DFT results

1T-HfS2 (P-3m1), -2% uniaxial strain along [1-100]
functional: PBE+D3(BJ)
calculated direct gap Eg,dir: 1.752 eV

lanthanum palladium boride (LaPd3B) (Pm-3m), at 8 GPa
functional: DFT (PBE)
volume: 16 Å3/atom
experimental value: LaPd3B (Pm-3m) at ambient pressure: volume 15.13 Å³/atom (diffraction)